Compound, Space group, Functional, Remark, Result, expt.
LiMnBr4, P21/c, HSE, -, calculated Eg^dir 1.43 eV; ρ 4.02 g/cm³, -
HgIn2Se4, I-4, HSE06+D3, -, calculated Eg^dir 1.47 eV; ρ 6.44 g/cm³; decomposition energy ΔEd (compound minus competing phases) -35 meV/atom, "band gap = 1.58 eV (experimental column of Table 2), density = 6.3 g/cm³ (defect chalcopyrite)"
NdPaO4, I41/amd, HSE, 4f levels left out, calculated Eg^dir 4.60 eV, -
TiGeTe6, C2/m, HSE, -, calculated Eg^dir 0.79 eV, -
K2SnCl2F4, I4/mmm, HSE, -, calculated Eg^dir 6.22 eV, -
Pb2ScSbO6, R3, HSE, -, calculated Eg^dir 4.37 eV; ρ 5.89 g/cm³; decomposition energy ΔEd (compound minus competing phases) 15 meV/atom, -
CsCuS2, Cmcm, HSE, -, calculated Eg^dir 2.10 eV, -
ZnInAlO4, R3m, HSE, -, calculated Eg^dir 3.66 eV, -
Th(CN2)2, P4/mmm, HSE, -, calculated Eg^dir 1.80 eV, -
Cu2CdGeS4, P-42c, HSE, -, calculated Eg^dir 1.65 eV, "Cu2CdGeS4 (orthorhombic, Pmn21): band gap = 2.05 eV"
RbSbF4, P21/m, HSE, -, calculated Eg^dir 5.71 eV; ρ 3.73 g/cm³, -
rhenium sulfide selenide, P-1, HSE, -, calculated Eg^dir 1.64 eV, "ReSeS (alloy, P-1): optical gap = 1.39 eV (exciton peak in optical absorption)"
TiO(SeO3), P-1, HSE, -, calculated Eg^dir 3.99 eV, -
HgMoO4, C2/c, HSE, -, calculated Eg^dir 4.04 eV; ρ 7.05 g/cm³; decomposition energy ΔEd (compound minus competing phases) -28 meV/atom, -
SD-Li2PO2N, -, HSE, -, calculated Eg^dir 7.60 eV; ρ 2.64 g/cm³; decomposition energy ΔEd (compound minus competing phases) -7 meV/atom, -
RaTeI, C2/m, HSE, -, calculated Eg^dir 1.63 eV, -
NaAs3Te2, P-3m1, r²SCAN, -, calculated Eg^dir 0.31 eV, -
Li2O2, Pnnm, r²SCAN, -, calculated Eg^dir 4.13 eV, "Li2O2 (P63/mmc): optical gap = 3.0 eV (powder, 295 K, UV/Vis diffuse reflectance)"
K2NaInF6, Fm-3m, HSE, -, calculated Eg^dir 7.83 eV, -
BaSn2Te2S, Imm2, HSE, -, calculated Eg^dir 0.72 eV, -
NaScS2, P63/mmc, HSE, -, calculated Eg^dir 3.46 eV, -
LaGaN2, I-42d, HSE, -, calculated Eg^dir 3.17 eV, -
Cs2TlIrCl6, Fm-3m, GGA-PBEsol, -, calculated Eg^dir 1.69 eV; calculated fundamental gap including spin–orbit effects 1.27 eV, -
two-layer pseudowollastonite (calcium metasilicate), -, HSE, -, calculated Eg^dir 6.57 eV; ρ 2.90 g/cm³; decomposition energy ΔEd (compound minus competing phases) 20 meV/atom, density = 2.9 g/cm³ (pseudowollastonite)
Al2CF2, R3m, r2SCAN+D4, -, calculated Eg^dir 0.82 eV, -
tetragonal barium zirconium sulfide, -, HSE, -, calculated Eg^dir 1.84 eV, "BaZrS3 (Pnma): band gap = 1.92 eV (single crystal, 295 K, band-to-band photoluminescence)"
HgPO3Br, P21, HSE, -, calculated Eg^dir 3.60 eV, -
LiNb(BO3)2, R-3, HSE, -, calculated Eg^dir 4.93 eV, -
Ag2CO3, P21/m, HSE06+D3, -, calculated Eg^dir 2.77 eV; ρ 6.16 g/cm³; decomposition energy ΔEd (compound minus competing phases) -80 meV/atom, "density = 6.077 g/cm³ (monoclinic, 293 K)"
LiWSbO6, Pbcn, HSE, -, calculated Eg^dir 3.28 eV, -
Ba2ZnSe3, Pnma, r²SCAN, -, calculated Eg^dir 2.20 eV, -
RbIn4IBr4, P4, HSE, -, calculated Eg^dir 2.38 eV, -